{"compound": "AlCa2Sr", "space_group": "No. 123", "method": "PBEsol", "bulk modulus [GPa]": 22}
{"compound": "Cu5RuTi6", "space_group": "No. 8", "system": "neutral Ru_Cu defect (site 3 of 3), 36-atom simulation cell, with respect to the elemental phases", "method": "MACE-MPA-0 (machine-learned potential)", "formation energy [eV]": -0.46}
{"compound": "Bi2NaO6Sc", "space_group": "No. 146", "method": "PBEsol", "formation energy [eV/atom]": -1.80}
{"compound": "InSc3Zn2", "space_group": "No. 123", "system": "Nb_Sc defect (8-fold site), 1/12 substitution", "method": "r²SCAN", "lattice constant a [Å]": 3.341, "lattice constant c [Å]": 10.44, "mean distance from the doped site to its 8 nearest neighbours [Å]": 2.808, "change in volume per atom [%]": -1.536}
{"compound": "MgCdCu3Ga", "space_group": "P63mc", "method": "optB86b-vdW", "density of states within about 0.4 eV of the Fermi level [states/eV per atom]": 0.202}
{"compound": "TiHf4NbC6", "space_group": "P3m1", "system": "Zr substituting for Hf (site 1 of 4), 1 in 16", "method": "HSE06", "density of states within about 0.4 eV of the Fermi level [states/eV per atom]": 0.154}
{"compound": "LaMnO6Sb(11-20)", "space_group": "No. 149", "system": "5.1-Å-thick slab", "method": "r2SCAN+SOC", "largest spin moment on one atom [μB]": 2.672, "largest orbital moment on one atom, in size [μB]": 0.021}
{"compound": "Sb2SeTe2", "space_group": "P-1", "lab value": "Sb2SeTe2 (alloy, R-3m): band gap 0.38 eV (4.2 K, infrared transmission)", "method": "r2SCAN+D3(BJ)", "calculated widest gap near the Fermi level [eV]": 0.299, "calculated gap between filled and empty levels [eV]": 0.299}
{"compound": "CoFeNi3(110)", "space_group": "No. 63", "system": "13.8-Å-thick slab", "method": "r²SCAN", "surface energy [J/m2]": 2.87}
{"compound": "Cu2GaHf2", "space_group": "No. 127", "system": "Li_Ga defect, 1/6 substitution", "method": "r2SCAN+SOC", "remark": "doubtful: it includes the strain energy of another functional's geometry", "substitution energy [eV]": 1.76}
{"compound": "Ag2F7ScZn", "space_group": "No. 44", "system": "Cu_Zn defect, 1/4 substitution", "method": "r²SCAN", "substitution energy [eV]": 2.30}
{"compound": "BiSc6Se3(010)", "space_group": "No. 11", "system": "5.8-Å-thick slab", "method": "HSE06", "calculated band gap [eV]": 0.00}
{"compound": "Rb2CuAuCl2Br4", "space_group": "I4/mmm", "system": "(100) surface, 11.1 Å film", "method": "PBEsol", "ionization energy [eV]": 5.86}
{"compound": "Cr2B (dichromium boride)", "system": "(010) surface slab, ~7 Å thick, outermost Cr replaced by Fe", "method": "r²SCAN", "remark": "doubtful", "net magnetic moment [μB/atom]": 0.46}
{"compound": "Pd3Ti2(100)", "space_group": "No. 63", "system": "14.1-Å-thick slab", "method": "HSE06", "remark": "doubtful: it includes the strain energy of another functional's geometry", "surface energy [J/m2]": 1.95}
{"compound": "O8SiSn6", "space_group": "No. 119", "method": "PBEsol", "calculated widest gap near the Fermi level [eV]": 1.286, "calculated gap between filled and empty levels [eV]": 1.286}
{"compound": "As2Pd8Pt", "space_group": "No. 2", "system": "neutral Vac_Pd defect (next to 3 As, 8 Pd and 2 Pt), 33-atom simulation cell, with respect to the elemental phases", "method": "PBEsol", "formation energy [eV]": 1.04}
{"compound": "PtAg2Cu4", "space_group": "R3m", "system": "(11-20) surface, 4.1 Å film", "method": "HSE06", "calculated band gap [eV]": 0.00}
{"compound": "IrO4W", "space_group": "No. 65", "system": "Cr_W defect, 1/4 substitution", "method": "optB88-vdW", "remark": "doubtful: it includes the strain energy of another functional's geometry", "substitution energy [eV]": -0.36}
{"compound": "S6Se2Sn3Ti", "space_group": "No. 156", "system": "neutral Vac_Se defect (site 1 of 2), periodic cell with 36 atoms", "method": "HSE06+D3(BJ)", "remark": "doubtful: the cells may differ in a second way, such as a distortion that only some of them made, so their differences needn't come from the stated change", "calculated widest gap near the Fermi level [eV]": 0.844, "calculated gap between filled and empty levels [eV]": 0.844}
{"compound": "ordered Hg0.2Zn0.8S0.8Se0.2", "space_group": "No. 8", "system": "neutral Vac_Zn defect (site 4 of 4), periodic cell with 30 atoms", "method": "r2SCAN+D4", "remark": "doubtful: the moment doesn't fit the electron count, so bands are partly filled on this k-mesh", "net spin moment of the cell [μB]": 1.556, "largest spin moment on one atom [μB]": 0.227}
{"compound": "OsP4Ru(110)", "space_group": "No. 10", "system": "10.1-Å-thick slab", "method": "SevenNet-0 (machine-learned potential)", "surface energy [J/m2]": 0.47}
{"compound": "Sr3SiO5", "space_group": "P4/ncc", "system": "Bi substituting for Sr (6-fold site), 1 in 12", "method": "r²SCAN", "net spin moment of the cell [μB]": 1, "largest spin moment on one atom [μB]": 0.213}
{"compound": "In2IrSr(001)", "space_group": "No. 63", "system": "12.1-Å-thick slab", "method": "HSE06", "remark": "doubtful: it includes the strain energy of another functional's geometry", "surface energy [J/m2]": 0.92}
{"compound": "Cu3Au-type Cu3Pt", "system": "Fe_Cu defect, 1/24 substitution", "method": "r²SCAN", "substitution energy [eV]": -0.05}
{"compound": "CdCl4Na2", "space_group": "No. 65", "method": "PBEsol", "density [g/cm³]": 2.872, "mean distance to the nearest neighbour [Å]": 2.674, "lattice constant a [Å]": 7.979, "lattice constant b [Å]": 11.20, "lattice constant c [Å]": 3.883, "mean distance from Cl to its 4 nearest neighbours [Å]": 2.736}
{"compound": "Ni3Si4(010)", "space_group": "No. 12", "system": "7.2-Å-thick slab", "method": "LDA", "remark": "doubtful: it includes the strain energy of another functional's geometry", "surface energy [J/m2]": 2.03}
{"compound": "Fe3Ga2", "space_group": "R-3m", "system": "(10-11) surface, 4.2 Å film", "method": "r²SCAN", "remark": "doubtful", "spin polarisation near the Fermi level [%]": -44.33}
{"compound": "ordered Ba0.25Sr0.75TaIr", "space_group": "No. 107", "method": "r2SCAN-L", "density of states within about 0.4 eV of the Fermi level [states/eV per atom]": 0.778}
{"compound": "half-Heusler HfRhAs", "space_group": "F-43m", "system": "(110) surface, 12.7 Å film", "method": "r²SCAN", "electron affinity [eV]": 3.86}
{"compound": "C6CuFeK2N6", "space_group": "No. 2", "system": "neutral Vac_K defect, periodic cell with 32 atoms", "method": "LDA", "net spin moment of the cell [μB]": 1, "largest spin moment on one atom [μB]": 0.429}
{"compound": "GaIr2SiY", "space_group": "No. 129", "system": "Lu_Y defect, 1/8 substitution", "method": "vdW-DF", "density of states within about 0.4 eV of the Fermi level [states/eV per atom]": 0.468}